compound  space group  functional  remark  result  experimental value
orthorhombic ThMnCuGe2  #67  r2SCAN  -  site magnetic moment (max.) 3.42 Bohr magnetons; spontaneous magnetization 0.43 T; magnitude of the spin polarization at the Fermi level 52 %; energy advantage of parallel spin alignment over the best alternative arrangement 7 meV per magnetic atom  -
GdRh2SiB  I4mm  r2SCAN  -  site magnetic moment (max.) 7.05 Bohr magnetons; spontaneous magnetization 0.00 T; magnitude of the spin polarization at the Fermi level 0.0 %; energy advantage of parallel spin alignment over the best alternative arrangement -4 meV per magnetic atom  -
tetragonal Co2(PO4)F  #141  r2SCAN+rVV10  -  site magnetic moment (max.) 2.58 Bohr magnetons; spontaneous magnetization 0.00 T; energy advantage of parallel spin alignment over the best alternative arrangement -20.7 meV per magnetic atom  -
tetragonal KLiMn2P2  #129  r2SCAN  -  site magnetic moment (max.) 3.86 Bohr magnetons; spontaneous magnetization 0.00 T; energy advantage of parallel spin alignment over the best alternative arrangement -491 meV per magnetic atom  -
trigonal MnFeIrO6  #163  r2SCAN  the magnetic order is undecided  site magnetic moment (max.) 3.52 Bohr magnetons; spontaneous magnetization 0.79 T; magnitude of the spin polarization at the Fermi level 100 %; energy advantage of parallel spin alignment over the best alternative arrangement 2 meV per magnetic atom  -
CsCrCl3  Pm-3m  r2SCAN+rVV10  -  site magnetic moment (max.) 3.55 Bohr magnetons; spontaneous magnetization 0.37 T; magnitude of the spin polarization at the Fermi level 100 %  CsCrCl3 (phase not stated): ordered moment 3.2 μB (for Cr, neutron diffraction)
hexagonal ThNi3Pt2  #191  r2SCAN  -  site magnetic moment (max.) 0.51 Bohr magnetons; spontaneous magnetization 0.14 T; magnitude of the spin polarization at the Fermi level 30 %; energy advantage of parallel spin alignment over the best alternative arrangement 12 meV per magnetic atom  -
triclinic VTcCl5F  #1  r2SCAN+U  -  site magnetic moment (max.) 2.12 Bohr magnetons; spontaneous magnetization 0.00 T; energy advantage of parallel spin alignment over the best alternative arrangement -45.2 meV per magnetic atom  -
monoclinic Cs6Cr5S8  #8  r2SCAN  -  site magnetic moment (max.) 3.19 Bohr magnetons; spontaneous magnetization 0.00 T; energy advantage of parallel spin alignment over the best alternative arrangement -307 meV per magnetic atom  -
tetragonal NdMn2Si2  #139  PBE  4f moments left out  site magnetic moment (max.) 1.93 Bohr magnetons; spontaneous magnetization 0.00 T; magnitude of the spin polarization at the Fermi level 0.0 %; energy advantage of parallel spin alignment over the best alternative arrangement -12 meV per magnetic atom  ordered moment 2.83 μB (for Nd, 1.6 K, neutron diffraction), saturation moment per atom 1.03 μB (ThCr2Si2 type, powder, 4.2 K, at 20 kOe, Faraday method)
monoclinic LiFe(AsO4)Cl  #11  r2SCAN+U  -  site magnetic moment (max.) 3.87 Bohr magnetons; spontaneous magnetization 0.00 T; energy advantage of parallel spin alignment over the best alternative arrangement -71 meV per magnetic atom  -
hexagonal VMnB4  #183  r2SCAN  the magnetic order is undecided  site magnetic moment (max.) 3.09 Bohr magnetons; spontaneous magnetization 0.19 T; magnitude of the spin polarization at the Fermi level 14 %; energy advantage of parallel spin alignment over the best alternative arrangement -99 meV per magnetic atom  -